Simulation summary

| formula | symmetry | experiment | method | cell volume per atom [Å^3/atom] |
|---|---|---|---|---|
| BaIn4Te7 | Pmn21, no. 31 | - | HSE | 39.5 |
| Nd3Ni2Al5 | P4/mbm, no. 127 | - | r2SCAN+rVV10 | 19.9 |
| TaMoO4 | Cmmm, no. 65 | - | r²SCAN | 11.8 |
| Nb3Te4 | P63/m, no. 176 | volume = 25.69 Å³/atom (diffraction) | r²SCAN | 26.5 |
| CdGa4Sb4Se | R3m, no. 160 | - | r2SCAN+rVV10 | 28.4 |
| Ba2Mg3H10 | C2/m | - | r²SCAN | 12.7 |
| AcFe2H6 | P6/mmm | - | r²SCAN | 9.4 |
| EuZnSi | P63/mmc | volume = 23.02 Å³/atom (diffraction) | r²SCAN | 22.0 |
| AgCuCdSiS4 | Pc, no. 7 | - | HSE06+D3 | 20.0 |
| Sb2TeS2 | C2/m, no. 12 | - | r2SCAN+rVV10 | 28.9 |
| orthorhombic Nd2NiO4 | Cmce, no. 64 | volume = 13.05 Å³/atom (diffraction) | r2SCAN+U | 13.1 |
| MgHf | P4/nmm, no. 129 | - | optB86b-vdW | 22.2 |
| ThMoC2 | Pnma | - | r²SCAN | 14.2 |
| lithium nickel oxide | C2/m, no. 12 | - | r²SCAN | 8.3 |
| Mn2VGe | Fm-3m, no. 225 | - | r²SCAN | 13.9 |
| Cs3OI | P63/mmc | - | r²SCAN | 41.3 |
| CrNb3O6 | P1, no. 1 | - | r2SCAN+U | 11.1 |
| monoclinic molybdenum dioxide | - | volume = 10.83 Å³/atom (diffraction) | r2SCAN0 | 10.9 |
| LuMnSn2 | C2/m, no. 12 | - | r²SCAN | 24.1 |
| β-boron oxide | - | B2O3 (P3121): volume = 9.05 Å³/atom (diffraction) | r²SCAN | 7.5 |
| CuPdS2 | Pmna, no. 53 | - | r²SCAN | 18.4 |
| ZrNbCu | P4/nmm, no. 129 | - | r²SCAN | 17.5 |
| Lu2NiRhO6 | P21/c, no. 14 | - | r2SCAN+U | 10.9 |
| Fe6GeB2 | C2/m, no. 12 | - | r²SCAN | 10.3 |
| CaMgTe2 | R-3m | - | r²SCAN | 29.3 |
| cesium hexafluorobromate | R-3, no. 148 | volume = 17.48 Å³/atom (diffraction) | r²SCAN | 18.0 |
| HgCr2Se3S | Imm2 | - | r²SCAN | 21.8 |
| ZnPdSeO6 | P-31c, no. 163 | - | r2SCAN+rVV10 | 10.3 |
| V2ZnC | P63/mmc | - | r²SCAN | 11.8 |
| CuRuO4 | Pnc2, no. 30 | - | r²SCAN | 10.0 |
| MgAu7Al2 | I4/mmm | - | r²SCAN | 17.9 |
| cobalt tellurite | Pnma, no. 62 | - | r²SCAN | 12.0 |